With r2SCAN+rVV10, we obtain for NH3OF4 (#1) (ISPIN = 1) a formation enthalpy of -1.3 eV per atom.
Calculations on LuPaO4 (P4/mmm) with r²SCAN yield a total magnetic moment per atom of 0.0 μB per atom.
With PBEsol, we obtain for BaMg2Se3 (#36) a formation enthalpy of -1.4 eV per atom.
With phonons alone in PBEsol, at 300 K, we obtain for MgPd2Zn (P4/mmm) a 300 K mean free path of conduction electrons of 32.4 nm.
With HSE06, we obtain for O3-type NaCrS2 (#166) a theoretical electronic band gap of 2.4 eV.
With scattering in proportion to the density of states in r2SCAN with spin-orbit coupling, we obtain for K2HCl (P4/mmm) (temperature: 600, doping: 21) a Seebeck coefficient α with DOS-proportional scattering at an n-type doping level of 10²¹ cm⁻³ and 600 K of -39 μV/K and a thermopower at 600 K for hole doping of 10²¹ cm⁻³ in the DOS scattering model of 240 μV/K.
With HSE06, we obtain for Zn2OF2 (C2/c) a theoretical electronic band gap of 3.3 eV.
Calculations on LiTiPdTl (F-43m) with r²SCAN yield a volumetric mass density of 9.35 g cm⁻³, a formation energy with respect to competing phases of 83 meV atom⁻¹ and a cohesive energy Ec of 3.43 eV per atom.
Calculations on CuInSi2As4 (#82) with HSE06 yield a theoretical electronic band gap of 1.3 eV.
With r²SCAN, we obtain for Au2SbP2 (#12) a bandwidth of hyperbolic dispersion of 0.00 eV, a chroma in the L*a*b* color space of 3, a CIELAB lightness of 76, an a* (redness/greenness) of 3, a b* (yellowness/blueness) of 2 and a solar absorption efficiency of a flat surface of 49 %.
With r2SCAN+rVV10, from the elastic constants, we obtain for anti-K2NiF4-type K4OBr2 a longitudinal sound velocity vl (polycrystalline average) of 3.56 km/s, a vt (polycrystal) of 1.94 km/s and a Debye characteristic temperature from elastic data of 201 K.
Calculations on Hg2SO4 (C2) with HSE06, of the electrons alone, at long wavelengths yield a double refraction of 0.421 and a refractive index n of 1.823. When Hg2SO4 (P2/c) is measured, the refractive index is 1.81 (at 589 nm, middle principal value).
With r2SCAN+rVV10, we obtain for CsBrF (#139) a formation enthalpy of -2.0 eV per atom.
With r²SCAN, we obtain for LiRuCuSi (#216) a formation enthalpy of -0.3 eV per atom.
Calculations on Y3Ni2Ge3 (Cmcm) with r²SCAN yield an average volume per atom of 19 A^3/atom.
With r²SCAN, we obtain for Li2ZnSi3 (#156) an average volume per atom of 15 A^3/atom.
With r²SCAN, we obtain for ThAu3 (#194) a volumetric mass density of 15.61 g cm⁻³, a formation energy with respect to competing phases of 19 meV atom⁻¹, a cohesive energy Ec of 4.73 eV per atom and an electronic DOS g(EF) of 0.55 per eV per atom.
Calculations on LiI·H2O (#51) with r2SCAN+D4 yield a formation enthalpy of -1.2 eV per atom. In experiments on LiH2IO (Pm-3m), the formation enthalpy is -590.5 kJ/mol (powder, 298.15 K, National Bureau of Standards evaluation of thermochemical measurements).
Calculations on YBeI (#164) with r2SCAN+rVV10 yield a volumetric mass density of 4.76 g cm⁻³, a cohesive energy Ec of 4.02 eV per atom and an electronic DOS g(EF) of 0.426 per eV per atom.
With r²SCAN, we obtain for Rh2AlGe2 (#164) a total magnetic moment per atom of 0.0 μB per atom.
With HSE06 with spin-orbit coupling, we obtain for BiGeAsO6 (P312) a HSE06 direct–fundamental gap difference including SOC of 0.02 eV and a HSE06 band gap reduction due to spin-orbit coupling of 0.82 eV.
Calculations on alpha-SnSe (#62) with r2SCAN+rVV10 yield an average energy of the polar LO modes of 22 meV and a static relative permittivity εs entering the polaron model of 30.5.
Calculations on SmSI-type HfNCl with r2SCAN+rVV10 yield a static k value of 10.
Calculations on NbON (#12) with DD-r2SCANH with spin-orbit coupling yield a theoretical electronic band gap of 2.8 eV. In experiments on NbON (P21/c), the band gap is 2.1 eV (film).
Calculations on Nd3AgSiS7 (#173) with r2SCAN+rVV10, for one domain at 0 K yield a magnitude of d33 along [001] of 7.5 pC/N.
Calculations on Mg2ZnBN3 (#194) with r2SCAN+rVV10 yield a formation enthalpy of -0.9 eV per atom.
With linear response in PBEsol, we obtain for AcAu (#221) an electron-phonon coupling constant λ of 0.62.
Calculations on RaIn2Ga2 (#139) with isotropic Eliashberg theory in PBEsol yield a superconducting transition temperature from isotropic Eliashberg theory of 0.0 K.
Calculations on CsRbAu2 (R-3m) with r2SCAN+rVV10 yield a total magnetic moment per atom of 0.0 μB per atom.
Calculations on HfI (#129) with rev-vdW-DF2 yield a formation enthalpy of -0.2 eV per atom.
With HSE06, we obtain for zincblende MgS a theoretical smallest direct band-gap energy Eg,dir of 4.57 eV.
With r2SCAN+rVV10, from the optical spectrum, we obtain for AuCu3-type ThSn3 (Pm-3m) a free-carrier plasma frequency ωp of 7.44 eV.